formula & space group & case & measured & functional & mean atomic volume [Å³/atom] \\
\hline
famatinite-type Ga3InP4 & I-42m & - & - & PBEsol & 21 \\
Au2Ba & P6/mmm & +0.5% biaxial strain in the (10-10) plane & unstrained Au2Ba (P6/mmm): volume = 27.44 Å³/atom (diffraction) & r2SCAN & 29 \\
rock-salt KI & - & at 1 GPa & KI (Fm-3m) at ambient pressure: volume = 43.78 Å³/atom (diffraction) & PBEsol & 40 \\
L12 In3Sc & - & - & volume = 22.18 Å³/atom (diffraction) & PBEsol & 22 \\
InBNSb & R3m & - & - & PBE+D3(BJ) & 17 \\
Cd2STe & R-3m & - & - & PET-OMAD-S (machine-learned potential) & 23 \\
InBNP & P3m1 & - & - & PBE & 14 \\
RbO3I & R3m & - & RbO3I (Pm-3m): volume = 18.47 Å³/atom (diffraction) & r2SCAN & 19 \\
PtRu3 & P-6m2 & - & - & r2SCAN & 14 \\
rock-salt NbC & - & - & volume = 11.16 Å³/atom (diffraction) & AM05 & 11 \\
alpha-Pd3Nb & - & - & volume = 14.90 Å³/atom (diffraction) & WC & 15 \\
rhombohedral TiBaO3 & - & - & volume = 12.85 Å³/atom (diffraction) & r2SCAN & 13 \\
BeO & P42/mnm & - & volume = 6.97 Å³/atom (diffraction) & PBE & 7 \\
rock-salt TaC & - & - & volume = 11.04 Å³/atom (diffraction) & r2SCAN & 11 \\
VTaB2 & P-6m2 & - & - & PBEsol & 13 \\
WTaC & P3m1 & - & - & PBE & 13 \\